Calculated properties

In experiments on EuZnGeS4 (Fddd), the volume is 23.04 Å³/atom (296 K, diffraction). We ran r²SCANh on EuZnGeS4 (Fddd) and found that its average volume per atom is 23.1 Å³/atom.